We ran LAK on KTaO3 in Pm-3m and found that its bulk elastic modulus is 210 GPa. In experiments on it, the bulk modulus is 230 GPa.
When PtHg2 in P4/mmm is calculated with BLYP, the mean atomic volume is 25.1 Å3/atom. In the lab, it shows a volume of 21.33 Å³/atom (diffraction).
We ran LDA on B2 ZrRu in Pm-3m and found that its formation energy is -0.64 eV/atom. Measurements on it find a formation enthalpy of -137 kJ/mol, or -0.712 eV/atom (calorimetry).
We ran rev-vdW-DF2 on cadmium silicon phosphide chalcopyrite (remark: without LO-TO splitting) and found that its ω_max(Γ) is 465 cm^-1.
When rock-salt NaCl in Fm-3m is calculated with r²SCAN+D3, the optical dielectric constant is 2.44. Measurements on NaCl (Fm-3m) find an electronic permittivity of 2.25 (NaCl structure, square of refractive index).
When alpha-nickel monosulfide is calculated with PBE+U, the mean atomic volume is 15.2 Å3/atom. Experiment gives NiS (P63/mmc) a volume of 13.71 Å³/atom (300 K, diffraction).
We ran PBE+D3 on rock-salt CrN in Fm-3m (remark: without LO-TO splitting) and found that its ω_max(Γ) is 548 cm^-1. When CrN (Fm-3m) is measured, the highest zone-centre phonon is 403 cm⁻¹ (film, 300 K, far-infrared ellipsometry).
We ran r²SCANh on Sr-åkermanite (strontium magnesium disilicate) in P-421m and found that its calculated band-gap energy is 6.14 eV. Experimentally, Sr2MgSi2O7 (P-421m) has an optical gap of 7.29 eV (powder, 10 K, host exciton peak in synchrotron VUV excitation spectrum).
We ran BLYP on half-Heusler ZrCoSb and found that its a-axis lattice constant is 6.192 angstrom. When it is measured, a = 6.068 Å (half-Heusler).
When crednerite CuMnO2 is calculated with r2SCAN, the mean atomic volume is 11.4 Å3/atom. Experiment gives it a volume of 11.38 Å³/atom (diffraction).
When AlB2-type TiB2 in P6/mmm is calculated with PBE, the a-axis lattice constant is 3.032 angstrom and the lattice parameter c is 3.224 angstrom. Experimentally, TiB2 (P6/mmm) has a = 3.03 Å (hexagonal).
When K2ZnSn2Se6 in P4/ncc is calculated with PBE0, the calculated minimum direct band gap is 3.33 eV.